- Ba3Al2P4 (space group Pnma), (001) surface: r2SCAN surface energy per unit area 0.69 J m-2
- InSb3Se6 (space group R3m, no. 160): HSE06+D3 net spin moment 0.00 μB/atom
- ZrO2 (zirconium(IV) oxide) (space group P-31m, no. 162), non-spin-polarized: r2SCAN+U+rVV10 calculated Eg^dir 4.10 eV; vs expt.: ZrO2 (monoclinic, P21/c): smallest direct gap 5.3 eV (electron energy loss spectroscopy)
- LaZnGa (space group P6_3mc, no. 186): r2SCAN+rVV10 modulus of elasticity in shear 45 GPa, Young's modulus 111 GPa
- K2CdTe2 (space group Ibam, no. 72): r2SCAN+rVV10 bulk modulus B 19 GPa
- LiTlTe2 (space group I-42d, no. 122): r2SCAN+rVV10 mass density 5.76 g/cc, E_hull (compound itself excluded from the hull) 67 meV per atom, crystal binding energy relative to isolated atoms 2.76 eV atom⁻¹
- LiAl2Te3I (space group Cm, no. 8), (010) surface: r2SCAN+rVV10 surface energy per unit area 0.50 J m-2
- PbSnTe2 (space group R-3m), interstitial Fe: the study of a defect (r2SCAN+rVV10, against HSE06's band edges) ΔHf of the defect at EF = E_VBM + Eg/2 in its most favorable growth limit 1.78 eV, energy to form the interstitial from its elemental reservoir at a mid-gap Fermi level 1.78 eV
- Cr4Al13Si4 (space group F-43m, no. 216): r2SCAN maximum local moment m_max 0.55 Bohr magnetons, saturation magnetisation μ_0M_s 0.08 T, abs((N_↑ − N_↓)/(N_↑ + N_↓)) at EF 24 %, E(lowest non-FM order) − E(FM) 25 meV per magnetic atom
- SrPdAl6 (space group P4/mmm, no. 123), (001) surface: r2SCAN surface energy per unit area 1.17 J m-2
- InB31N32 (space group Imm2, no. 44): HSE06+D3 calculated energy gap including spin-orbit interaction 5.50 eV, mass density 2.58 g/cc, E_hull (compound itself excluded from the hull) 130 meV per atom
- Hf3SiC2 (space group P6_3/mmc, no. 194), neutral vacant silicon site, Si-rich: r2SCAN defect formation enthalpy ΔHf 1.88 eV